Calculated properties

tetragonal GeSi₃Ta₂ in P4/nmm, #129 by GGA-PBEsol (remark: without LO-TO splitting) -> top zone-centre optical mode 339 cm-1
tetragonal Nb₄W in I4/m, #87 by HSE12 (remark: doubtful: the k-mesh, or the interpolation on it, may be too coarse; without LO-TO splitting) -> top zone-centre optical mode 221 cm-1
V2Cu in Fmmm by PET-MAD-S 1.6 (machine-learned potential) (remark: without LO-TO splitting) -> top zone-centre optical mode 274 cm-1
tetragonal CuNb₃Ru₄ in I4/mmm, #139, -3.6% biaxial strain in the (001) plane by r²SCAN (remark: without LO-TO splitting) -> top zone-centre optical mode 281 cm-1
orthorhombic HgTe₂Zn in Pmc2₁, #26 by GGA-PBEsol (remark: without LO-TO splitting) -> top zone-centre optical mode 180 cm-1
trigonal As₂Mn₂Sr in P3̄m1, #164, on the lattice of SrMn2P2 by HSE (remark: doubtful: it relaxed to a cell whose proportions differ from the given one's by over 8%; without LO-TO splitting) -> top zone-centre optical mode 228 cm-1
cubic iron monosilicide in Pm3̄m, #221, -1% biaxial strain in the (110) plane by LDA (remark: without LO-TO splitting) -> top zone-centre optical mode 365 cm-1 [experimental value: unstrained FeSi (cubic B20, P213): highest zone-centre phonon 454 cm⁻¹ (single crystal, 4 K, far-infrared reflectivity)]
cubic perovskite potassium tantalum oxide, +3.6% shear strain between [001] and [110] by rev-vdW-DF2 (remark: without LO-TO splitting) -> top zone-centre optical mode 546 cm-1 [experimental value: unstrained KTaO3 (Pm-3m): highest zone-centre phonon 543 cm⁻¹ (powder, 300 K, infrared reflectivity)]